Q: What does DFT (PBEsol) give for Au on the Zn site (site 1 of 2) in monoclinic SrAg6Zn6 [C2/m] (substituted fraction x = 1/12)?
A: The electronic density of states near the Fermi level (within about 0.4 eV) is 0.335 states/eV per atom.

Task: estimate the DFT-LDA result for KCo2Se2 [I4/mmm].
Answer: electronic density of states near the Fermi level (within about 0.4 eV) 0.932 states/eV per atom, spin polarization around the Fermi energy 18.30 % and maximum spin magnetic moment on a single atom 0.683 μB
As measured, it has an ordered moment of 0.6 μB (for Co, powder neutron diffraction).

Q: What does PBEsol+D3(BJ) give for monoclinic Ga2B3N3As2 [Cm]?
A: The electronic density of states near the Fermi level (within about 0.4 eV) is 0.155 states/eV per atom.

Q: What does HISS give for rhombohedral Ba3CaNi [R-3m]?
A: The electronic density of states near the Fermi level (within about 0.4 eV) is 0.698 states/eV per atom.